1. tetragonal YMg2Ge2 [P4/mmm, tetragonal]: DFT (r2SCAN) formation energy from the elements -0.51 eV/atom
2. cubic MgCu26 [Fm-3m, cubic]: DFT (r2SCAN) theoretical bandgap 0.00 eV
3. cubic Mg26ZnO27 [Fm-3m, cubic]: DFT (r2SCAN) formation energy from the elements -2.95 eV/atom
4. tetragonal iron trigallide [P4_2/mnm, tetragonal]: DFT (r2SCAN) volume 15.4 Å^3/atom; vs experiment: volume 16.12 Å³/atom (diffraction)
5. cubic ZrCu2Zn(311) surface [Fm-3m, cubic]: r²SCAN+rVV10 specific surface energy 2.15 J/m2
6. ThCr2Si2-type SrCo2Si2 [I4/mmm, tetragonal]: DFT (PBEsol) magnetic moment 0.00 μ_B/atom
7. orthorhombic Sc2Au(101) surface [Pnma, orthorhombic]: DFT (r2SCAN) work function Φ 3.58 eV
8. YAlCl [P-3m1]: r²SCAN+rVV10 formation energy from the elements -1.42 eV/atom
9. AlB2-type zirconium diboride: r²SCAN+rVV10 volume 10.2 Å^3/atom; vs experiment: volume 10.18 Å³/atom (diffraction)
10. NbSi31 [I-43m]: DFT (r2SCAN) formation energy from the elements 0.10 eV/atom
11. tetragonal ScAu4(121) surface [I4/m, tetragonal]: DFT (r2SCAN) work function Φ 4.66 eV
12. tetragonal Ta2OsB2 [P4/mnc, tetragonal]: r²SCAN+rVV10 crystal density 16.16 g/cm3, decomposition energy ΔEd (compound minus competing phases) 10 meV atom⁻¹, crystal binding energy relative to isolated atoms 8.30 eV/atom, DOS at EF 0.38 per eV per atom